Q: What does PW91 give for the (001) face of MnP-type rhodium germanide (thickness t = 6.5 Å) (remark: doubtful)?
A: The density of states N(E) averaged over approximately E_F ± 0.2 eV is 0.303 states/eV per atom.

Q: What does HSEsol give for BaSnS2 (P21/c)?
A: The calculated E_gap is 2.3 eV.
Experimentally, BaSnS2 (P21/c) has a band gap of 2.4 eV (monoclinic).

Q: What does DFT-PBE give for the (11-20) face of rhombohedral ZnSiSb2 (#160) (thickness t = 4.3 Å)?
A: The average nearest-neighbour interatomic distance is 2.543 Å, the separation of the film's two opposite outermost atomic planes is 3.181 Å and the minimum distance between any two atoms is 2.510 Å.

Q: What does DFT-PBE give for trigonal molybdenum phosphide (#156)?
A: The a is 3.242 Å and the unit cell dimension c is 3.193 Å.

Task: estimate the PET-OMat-S (machine-learned potential) result for trigonal ordered Cd0.25Hg0.25Zn0.5S (#156).
Answer: lowest zone-center optical phonon frequency (negative if imaginary) 28.08 1/cm

Q: What does PBE+D3(BJ) give for a sheet of VSnS3Se (Cm) (1 layer)?
A: The average nearest-neighbour interatomic distance is 2.426 Å, the distance between the outermost atomic planes is 3.079 Å, the a is 3.411 Å and the b is 6.386 Å.

Q: What does DFT-PBE give for orthorhombic TiNbO4 (#65)?
A: The V/N is 11 A^3/atom.

Task: estimate the DFT-PBEsol result for the (110) face of tetragonal CuScSe2 (#122) (thickness t = 8.0 Å).
Answer: calculated lowest direct bandgap 0.967 eV

Q: What does DFT (LDA) give for a manganese substitutional on lithium (Mn_{Li}) in cubic LiPdAl2 (#225) (site fraction 1/8) (remark: doubtful)?
A: The substitution energy is 0.7 eV.

Q: What does DFT (LDA) give for trigonal GaGe2SbTe5 (#156)?
A: The density of states N(E) averaged over approximately E_F ± 0.4 eV is 0.382 states/eV per atom.

Task: estimate the DFT-PBE result for tetragonal ordered Hf0.5Zr0.5Si0.5Ge0.5O4 (#119).
Answer: V/N 12 A^3/atom

Task: estimate the DFT-PBEsol result for a neutral antimony-site vacancy (V_{Sb}) in orthorhombic Ga2AlAs2Sb (#44) (supercell size: 30 atoms, reference: pure elements).
Answer: formation energy E_f 2.2 eV

Q: What does PBEsol+D3(BJ) give for a sulfur substitutional on selenium (S_{Se}) (site 1 of 2) in gamma-indium monoselenide (#160) (site fraction 1/14) (remark: doubtful: it includes the strain energy of another functional's geometry)?
A: The substitution energy is -0.3 eV.

Task: estimate the PET-OMat-S (machine-learned potential) result for TaNbN2 (P-6m2) (remark: without LO-TO splitting).
Answer: highest Γ-point phonon frequency 623 1/cm

Q: What does DFT-PBE give for AuSbTe2 (R3m)?
A: The a is 4.232 Å, the unit cell dimension c is 21.50 Å, the mass density is 8.572 g/cm^3, the average nearest-neighbour interatomic distance is 2.910 Å and the minimum distance between any two atoms is 2.818 Å.

Q: What does DFT-PBEsol give for RuCoAl2 (P4/mmm)?
A: The a is 2.913 Å, the unit cell dimension c is 5.792 Å, the mass density is 7.228 g/cm^3, the average nearest-neighbour interatomic distance is 2.505 Å and the minimum distance between any two atoms is 2.492 Å.

Q: What does DFT-r2SCAN give for the (11-20) face of rhombohedral ordered SnS0.5Se0.5 (#166) (thickness t = 8.4 Å)?
A: The surface energy σ is 0.1 J/m2.

Q: What does DFT-r2SCAN give for the (110) face of zinc blende indium(III) antimonide (thickness t = 13.7 Å) (remark: doubtful: it includes the strain energy of another functional's geometry)?
A: The surface energy σ is 0.4 J/m2.

Task: estimate the PET-OMat-S+D3(BJ) (machine-learned potential) result for a neutral gallium self-interstitial (Ga_{i}) in hexagonal ordered In0.5Ga0.5S0.5Se0.5 (#187) (supercell size: 32 atoms, reference: pure elements).
Answer: formation energy E_f 0.9 eV

Task: estimate the r2SCAN+rVV10 result for the (100) surface of Pb2SnSe3 (Immm) (8.5 Å film).
Answer: calculated lowest direct bandgap 1.204 eV
Experimentally, Pb2SnSe3 (alloy, Fm-3m) has a band gap of 0.1 eV (film, doped, 2 K, infrared Landau-level magneto-spectroscopy).

Q: What does rev-vdW-DF2 give for monoclinic NbMoSe4 (#8)?
A: The V/N is 21 A^3/atom.

Task: estimate the PET-MAD-S 1.6 (machine-learned potential) result for trigonal GeSi3C3Sn (#156).
Answer: B_0 145 GPa

Q: What does DFT-PBEsol give for the (110) face of cubic Ni2AuSn (#225) (thickness t = 8.6 Å)?
A: The density of states N(E) averaged over approximately E_F ± 0.2 eV is 0.632 states/eV per atom.

Q: What does DFT-PBEsol give for the (11-20) face of rhombohedral InBP2 (#160) (thickness t = 9.1 Å)?
A: The conduction band minimum below the vacuum level is 4.5 eV.

Task: estimate the HSE06@PBE result for a neutral indium-on-aluminum antisite (In_{Al}) (6-fold site) in triclinic InAlO3 (#1) (30-site supercell).
Answer: calculated max. energy gap near E_F 3.392 eV and calculated energy gap between occupied and unoccupied states 3.392 eV

Task: estimate the DFT-PBEsol result for a sheet of tin(IV) selenide (biaxially strained in-plane by +0.5%).
Answer: conduction band minimum below the vacuum level 5.4 eV

Task: estimate the HSE06@PBE result for the (010) face of orthorhombic Cd2ZnS2Se (#44) (thickness t = 4.1 Å).
Answer: calculated lowest direct bandgap 2.737 eV

Task: estimate the DFT-PBEsol result for the (100) face of monoclinic PdNiSi2 (#4) (thickness t = 9.0 Å).
Answer: average nearest-neighbour interatomic distance 2.352 Å, separation of the film's two opposite outermost atomic planes 8.079 Å and minimum distance between any two atoms 2.309 Å

Task: estimate the DFT-PBE result for a neutral palladium-site vacancy (V_{Pd}) in tetragonal CaPd2Si2 (#139) (supercell size: 25 atoms, reference: pure elements) (remark: doubtful: it includes the strain energy of another functional's geometry).
Answer: formation energy E_f 1.9 eV

Task: estimate the PET-MAD-S 1.6 (machine-learned potential) result for P substituting for Ge in Sn7Ge (P-43m) (1 in 4).
Answer: substitution energy 0.2 eV

Q: What does DFT-r2SCAN give for the (11-20) face of trigonal Ge6SiC (#156) (thickness t = 5.7 Å)?
A: The density of states N(E) averaged over approximately E_F ± 0.2 eV is 0.344 states/eV per atom.

Task: estimate the r2SCAN+D3(BJ)-ATM result for the (110) surface of ScAlN2 (P4/mmm) (15.0 Å film).
Answer: calculated lowest direct bandgap 1.523 eV